Lattice constant a: theory against experiment

### ThGe2 (I41/amd)
| source | value | notes |
|---|---|---|
| r2SCAN | 4.039 Å | calculated |
| experiment | 4.106 Å | α (α-ThSi2 type), x-ray diffraction |

### Cs3TaO8 (I-42m)
| source | value | notes |
|---|---|---|
| r2SCAN | 7.442 Å | calculated |
| LDA | 7.243 Å | calculated |
| PBEsol | 7.378 Å | calculated |
| experiment | 7.394 Å | powder X-ray diffraction |
| experiment | 7.38 Å | K3CrO8 type |

### LaRu2Al2B (P4/mmm)
| source | value | notes |
|---|---|---|
| PBEsol | 4.185 Å | calculated |
| PBE | 4.225 Å | calculated |
| r2SCAN | 4.214 Å | calculated |
| experiment | 4.21 Å | 295 K, diffraction |

### GdV6Sn6 (P6/mmm)
| source | value | notes |
|---|---|---|
| PBEsol | 5.441 Å | calculated |
| experiment | 5.54 Å | single crystal, single-crystal X-ray diffraction |
| experiment | 5.535 Å | MgFe6Ge6-type hexagonal, single crystal, 300 K, single-crystal X-ray diffraction |

### pyrite-type PtBi2
| source | value | notes |
|---|---|---|
| r2SCAN | 6.77 Å | calculated |
| PBEsol | 6.723 Å | calculated |
| PBE | 6.832 Å | calculated |
| experiment | 6.683 Å | α, cubic, powder, X-ray diffraction |
| experiment | 6.68 Å | pyrite type |
| experiment | 6.7 Å | 298 K, X-ray powder diffraction |
| experiment | 6.696 Å | cubic beta phase, single crystal, X-ray diffraction |

### rock-salt CdS (Fm-3m)
| source | value | notes |
|---|---|---|
| PBE | 5.501 Å | calculated |
| rev-vdW-DF2 | 5.464 Å | calculated |
| PBEsol | 5.405 Å | calculated |
| LDA | 5.333 Å | calculated |
| PBE+D3(BJ) | 5.414 Å | calculated |
| r2SCAN+rVV10 | 5.437 Å | calculated |
| r2SCAN | 5.46 Å | calculated |
| HSE06 | 5.453 Å | calculated |
| experiment | 5.464 Å | powder |

### BaLaCuBO5 (P4bm)
| source | value | notes |
|---|---|---|
| PBEsol | 5.517 Å | calculated |
| r2SCAN | 5.558 Å | calculated |
| experiment | 5.574 Å | diffraction |

### LaCu2Si2 (I4/mmm)
| source | value | notes |
|---|---|---|
| PBEsol | 4.11 Å | calculated |
| PBE | 4.163 Å | calculated |
| r2SCAN | 4.153 Å | calculated |
| experiment | 4.152 Å | ThCr2Si2 type, powder, 300 K, X-ray diffraction |